Formula & Space group & Theory & Result & observed \\
\hline
Na$_{2}$O$_{7}$Ti$_{3}$ & P2$_{1}$/m & hybrid DFT (HSE06) & calculated band gap 4.88 eV & optical gap = 3.7 eV (pristine, undoped, UV-vis diffuse reflectance) \\
B2 CoFe & Pm-3m & DFT (r2SCAN) & density 8.34 g/cm³; energy above competing phases -21 meV/atom; cohesive energy 4.91 eV/atom; states at Fermi level 0.32 per eV per atom & density = 8.2 g/cm³ (wairauite) \\
AuRb & P6$_{3}$/mmc & DFT (r2SCAN) & calculated band gap 3.06 eV & - \\
TiTa2W5In & P4/nmm & DFT (r2SCAN) & calculated band gap 0.00 eV & - \\
ordered GeTe$_{0.2}$S$_{1.8}$ & P-4 & DFT (r2SCAN) & magnetic moment 0.00 μB/atom & - \\
orthorhombic gadolinium ferrite & - & DFT (r2SCAN) & volume 11.5 Å³/atom & volume = 11.50 Å³/atom (diffraction) \\
(11-20) Na$_{2}$S$_{4}$W$_{3}$ surface & R-3 & DFT (r2SCAN) & surface energy 0.90 J/m2 & - \\
8H-CSi & - & a calculation of effective masses (r2SCAN on HSE06's structure, without spin-orbit coupling) & density-of-states mass of the electrons 0.84 mₑ; density-of-states mass of the holes 2.12 mₑ; mean hole mass 1.26 mₑ; electrons' least distance to the next band, among the states near their edge 0.16 eV; electron mass in the lightest direction 0.35 mₑ; electron mass in the heaviest direction 0.42 mₑ & CSi (4H, P63mc): hole mass = 1 m_e (300 K); CSi (α, P63mc): electron mass = 0.6 m_e (averaged effective mass) \\
AsBC$_{39}$Si$_{39}$ & P1 & hybrid DFT (HSE06) & calculated band gap 2.90 eV & - \\
AlO$_{6}$SbTi & P4$_{2}$nm & DFT (r2SCAN) & shear modulus 128 GPa; Young's modulus 322 GPa & - \\
NaBa5(BO3)3Te & I4/mcm & hybrid DFT (HSE06) & calculated band gap 2.00 eV & - \\
In14AlSb3As12 & I-4 & hybrid DFT (HSE06) & formation energy -0.33 eV/atom & - \\